tin diselenide (space group P2_1/c) by r²SCAN+D3(BJ) → theoretical smallest direct gap 1.748 eV; vs observed: SnSe2 (P-3m1): smallest direct gap = 1.62 eV (optical measurement)
CaAlBSnO6 (space group R3) by GGA-PBEsol → theoretical smallest direct gap 3.027 eV
AuCuBi2O2S2 (space group P-4m2), in the unit cell of AgCuBi2O2S2 by HSE06+D3(BJ) → theoretical smallest direct gap 1.415 eV, median energy of the optical transitions 5.125 eV
zinc aluminate spinel (space group Fd-3m), -0.5% uniaxial strain parallel to [110] by HSE → theoretical smallest direct gap 5.952 eV, hole mass (harmonic mean over directions) 0.928 m_e, energy relative to the unstrained cell 0.266 meV/atom, uniaxial stress, positive in tension -1.528 GPa
C16H28N2O2Zn (space group C2) by LDA → theoretical smallest direct gap 2.782 eV
PbFI, two-dimensional crystal by rMS-RPBEl → theoretical smallest direct gap 3.112 eV
Ga2AsSb (space group Aem2) by HSE → theoretical smallest direct gap 0.880 eV; vs observed: GaAs0.5Sb0.5 (alloy, F-43m): band gap = 0.81 eV
C4H4N8 (space group P2_1/c), at 2 GPa by HSE06+D3(BJ) → theoretical smallest direct gap 3.332 eV
Ge3SnSe2Te2 (space group P4mm) by HSE → theoretical smallest direct gap 0.701 eV
ZrAs2O6F2 (space group P-3m1), +1.2% uniaxial strain parallel to [0001] by GW (G0W0 from HSE06) → theoretical smallest direct gap 7.452 eV
LaTaO4 (space group Cmc21), -1.5% uniaxial strain along [100] by HSE → theoretical smallest direct gap 5.156 eV
strontium pyrotantalate (space group Cmc2_1), +1.5% uniaxial strain parallel to [010] by SCAN → theoretical smallest direct gap 3.360 eV; vs observed: unstrained Sr2Ta2O7 (Cmcm): band gap = 4.6 eV
sodium carbide (space group Immm) by evGW0@r²SCAN → theoretical smallest direct gap 6.420 eV
PdGa2F8 (space group C2/m) by mBJ → theoretical smallest direct gap 1.730 eV
TlAuS2 (space group Cmcm), in the unit cell of KAuS2 by LDA → theoretical smallest direct gap 0.963 eV
hafnium diselenide (space group P4_2/nmc) by HSE → theoretical smallest direct gap 0.889 eV, hole mass (harmonic mean over directions) 0.310 m_e; vs observed: HfSe2 (1T, P-3m1): smallest direct gap = 2.02 eV (reflectivity)